DFT results

Crystal	Space group	System	Functional	Result	experimental value
magnesium zinc oxide (MgZn₂O₃)	I4/mmm, No. 139	(001) plane strained biaxially by -1.6%	LDA	calculated VBM–CBM gap 1.5 eV	MgZn2O3 (alloy, P63mc): band gap 3.99 eV (film, optical transmission)
Hf-Ti-Pd-W compound HfTiPd₂W₂	Imm2, No. 44	-	PBEsol	wavenumber of the lowest-lying optical phonon at the Brillouin zone centre (negative if imaginary) -32.82 cm^-1	-